First-principles data

crystal; symmetry; case; method; remark; result; experiment
MgV2O6; C2/m; ε_[100] = +0.8%, uniaxial; DFT (PBEsol); -; "longest distance from Mg to its first shell of neighbours 2.184 Å; mean transverse strain -0.053 %"; -
AgAl7; P-6m2; -; EAM (force field); -; "elastic constant C44 16.74 GPa; Poisson's ratio (Hill average) 0.366"; -
V3TlO7; P21/m; -; r2SCAN meta-GGA; -; net magnetic moment 0.18 μB per atom; -
ordered AlSe0.25S0.75; P3m1; -; r²SCAN+D3(BJ); -; calculated band gap 1.60 eV; -
YAlN2; R-3m; -; SCAN; -; mean electron effective mass 0.33 electron masses; -
In3P2As; Imm2; -; PBEsol+D3; -; bulk modulus 64 GPa; -
Na2CrI6O18; P-1; -; PBE+U; -; formation energy -1.12 eV per atom; -
Sr3SiSe; P3m1; -; GLLB-SC; -; hole mass (harmonic mean over directions) 0.763 m_e; -
Zr2CAl MAX phase; P6_3/mmc; -; DFT (PBEsol); -; "density of states within about 0.2 eV of the Fermi level 0.330 states/eV per atom; shear modulus (Hill average) 96.92 GPa; Young's modulus (Hill average) 233.6 GPa; elastic constant C11 274.7 GPa; elastic constant C12 67.32 GPa; elastic constant C13 67.70 GPa"; -
elpasolite-type Cs2AgInF6; -; -; r2SCAN meta-GGA; -; "density 5.385 g/cm³; mean distance to the nearest neighbour 2.349 Å; lattice constant a 9.058 Å; mean distance from the F site to its 2 nearest neighbours 2.264 Å"; -
CuAu-ordered GaP0.5As0.5; P-4m2; ε_[001] = -0.5%, uniaxial; GW (G₀W₀@PBE); -; calculated band gap 1.66 eV; unstrained GaP0.5As0.5 (alloy, F-43m): band gap 2.05 eV
1T'-MoTe2; -; -; rev-vdW-DF2; -; density of states within about 0.4 eV of the Fermi level 0.382 states/eV per atom; -
HfGe2SiO8; Cmmm; ε_[010] = +2.4%, uniaxial; DFT (PBEsol); doubtful; "hole mass (harmonic mean over directions) 1.758 m_e; energy relative to the unstrained cell 7.453 meV/atom"; -
LaCu2In; Fm-3m; -1.5% uniaxial strain along [111]; DFT (PBEsol); without LO-TO splitting; highest zone-center phonon frequency 156 cm⁻¹; -
Mg2CdZnS4; I-42m; -; DFT (PBE); -; "lattice constant a 5.712 Å; lattice constant c 11.27 Å; density 3.203 g/cm³; mean distance to the nearest neighbour 2.417 Å; shortest distance from Cd to its first shell of neighbours 2.567 Å; longest distance from Cd to its first shell of neighbours 2.567 Å"; -
PbWO4; I4_1/amd; -; r2SCAN meta-GGA; -; volume 17.3 Å³ per atom; PbWO4 (I41/a): volume 14.91 Å³/atom (1 K, diffraction)
ordered Sc0.75In0.25N; C2/m; biaxially strained by -0.5% in the (001) plane; revPBE; -; mean electron effective mass 0.47 electron masses; -
KInS2; R-3m; biaxially strained by +0.75% in the (0001) plane; DFT (PBEsol); -; mean electron effective mass 0.21 electron masses; -
ordered Sn0.5Ge0.5S1.5Se0.5; P1; -; DFT-LDA; -; mean electron effective mass 0.25 electron masses; -
ordered In0.5Ga0.5P0.75Sb0.25; Amm2; -; DFT (PBE); -; "density 4.690 g/cm³; mean distance to the nearest neighbour 2.495 Å; lattice constant a 4.179 Å; lattice constant b 8.309 Å; lattice constant c 11.90 Å; mean distance from the P site to its 4 nearest neighbours 2.527 Å"; -
pyrite-type PtP2; -; -; r2SCAN meta-GGA; -; volume 15.6 Å³ per atom; volume 15.40 Å³/atom (diffraction)
Fe3Co2Pt; P-3m1; [11-20], [0001] shear strain component = +1.12%; DFT (PBEsol); -; "mean distance to the nearest neighbour 2.431 Å; shortest distance from Co to its first shell of neighbours 2.394 Å; longest distance from Co to its first shell of neighbours 3.005 Å"; -
Pb2TeS; R-3m; -; DFT (PBE); -; "lattice constant a 4.441 Å; lattice constant c 21.78 Å; density 7.685 g/cm³; mean distance to the nearest neighbour 3.092 Å"; -
KBiTi2O6; Pmm2; -; r2SCAN meta-GGA; doubtful: it includes the strain energy of another functional's geometry; formation energy -2.71 eV per atom; -